Calculated properties

Q: What does WC give for B3 BeSe (biaxially strained by -3% in the (111) plane, cell otherwise fixed)?
A: The electron effective mass m* is 0.33 m_e.

Q: What does r2SCAN meta-GGA give for Al₃NiRu₂ [P4/mmm, No. 123]?
A: The average volume per atom is 13 Å³/atom.

Q: What does HISS give for Co₃CuIn₄ [P3m1, No. 156]?
A: The density of states within about 0.2 eV of the Fermi energy is 0.356 states/eV per atom, the near-EF spin polarization is -17.02 % and the highest spin moment of any atom is 2.389 μ_B.

Task: estimate the PET-OMat-S (machine-learned potential) result for GeNbSiTaV₂ [Pm, No. 6].
Answer: enthalpy of formation -0.5 eV per atom

Q: What does DFT (PBEsol) give for HgS [P4₂/mnm, No. 136]?
A: The enthalpy of formation is -0.2 eV per atom.
In experiments on HgS (cinnabar, P3121), the formation enthalpy is -13.9 kcal/mol, or -0.301 eV/atom (red form).

Q: What does HSE06 hybrid DFT give for Ba₂FeN₆Pb [P4/mmm, No. 123]?
A: The net spin moment is 0.3 μB per atom.

Task: estimate the mTASK result for MgScAlTe4 [I-4].
Answer: calculated min. direct gap 2.937 eV

Q: What does MS1 give for CePd₂Zn₃ [P6/mmm, No. 191] (remark: doubtful: it includes the strain energy of another functional's geometry)?
A: The enthalpy of formation is -0.6 eV per atom.

Q: What does MS-PBEl give for CS₂ [Pnma, No. 62] (under an applied pressure of 1.5 GPa)?
A: The calculated min. direct gap is 2.939 eV.

Task: estimate the DFT (PBEsol) result for Fe4PtNi [Cmmm] (-0.8% biaxial strain in the (001) plane).
Answer: density of states within about 0.2 eV of the Fermi energy 0.940 states/eV per atom, near-EF spin polarization -21.51 %, highest spin moment of any atom 2.569 μ_B, energy relative to the unstrained structure 0.761 meV atom⁻¹ and mean in-plane stress σ∥ (positive = tensile) -1.074 GPa

Task: estimate the WC result for InAlB2N4 [I-42m] (remark: doubtful).
Answer: directionally averaged hole effective mass (harmonic mean) 0.611 m_e

Q: What does HSEsol give for W (-1.5% [110] uniaxial strain, lateral dimensions fixed)?
A: The calculated Eg is 0.0 eV.
When unstrained W (Im-3m) is measured, the band gap is 0 eV (a metal, no gap).

Q: What does PET-MAD-S 1.6 (machine-learned potential) give for S₆SeSn₇ [R3̄, No. 148]?
A: The C44 is 34.07 GPa, the Poisson's ratio (Hill) is 0.201, the longitudinal sound speed in the polycrystalline material is 3.526 km/s, the shear sound speed (polycrystalline) is 2.156 km/s and the θD from the mean sound velocity is 241.6 K.

Task: estimate the DFT (PBEsol) result for CuTi4Al5 [P4/mmm].
Answer: K0 122 GPa

Task: estimate the MEAM (force field) result for Fe2Ni [Immm] (+2% biaxial strain in the (010) plane) (remark: doubtful: it relaxed to a cell whose proportions differ from the given one's by over 8%).
Answer: energy relative to the unstrained structure 5.980 meV atom⁻¹ and mean in-plane stress σ∥ (positive = tensile) 3.686 GPa

Task: estimate the PET-MAD-S 1.6 (machine-learned potential) result for CsNaPo [P4/nmm, No. 129].
Answer: average volume per atom 43 Å³/atom

Q: What does DFT-LDA give for In₃Pd₂ [P3̄m1, No. 164]?
A: The density of states within about 0.2 eV of the Fermi energy is 0.301 states/eV per atom.

Task: estimate the r2SCAN meta-GGA result for AuIn2AsS2 [I-4m2].
Answer: average volume per atom 26 Å³/atom

Q: What does DFT (PBEsol) give for Ni3Pt5Si4 [I-42m] (I-42m order with 42% unlike pairs)?
A: The average volume per atom is 14 Å³/atom.

Task: estimate the PET-OMAD-S (machine-learned potential) result for AuCa₄Pd₂ [R3̄m, No. 166].
Answer: lowest optical phonon frequency at Γ (imaginary shown as negative) 54.72 cm⁻¹

Q: What does r2SCAN meta-GGA give for AgCu [P4/mmm]?
A: The unit-cell parameter a is 2.774 Å, the cell parameter along the c axis is 3.754 Å, the calculated density is 9.853 g/cc, the mean nearest-neighbor separation is 2.715 Å, the shortest Ag–neighbor distance in the first coordination shell is 2.715 Å and the maximum first-shell Ag–neighbour separation r_max is 2.774 Å.
Measurements on AgCu (amorphous) find a density of 9.75 g/cm³ (metallic glass).

Task: estimate the HSE06 hybrid DFT result for LuO₄Ta [Cmc2₁, No. 36].
Answer: calculated Eg 5.1 eV

Task: estimate the HSE06 hybrid DFT result for NbSnPtTe6 [R3] (+2% biaxial strain in the (0001) plane, other dimensions held).
Answer: calculated Eg 0.0 eV

Q: What does mBEEF give for HfFeIr2Co2Ga2 [P-4m2]?
A: The net spin moment is 0.7 μB per atom.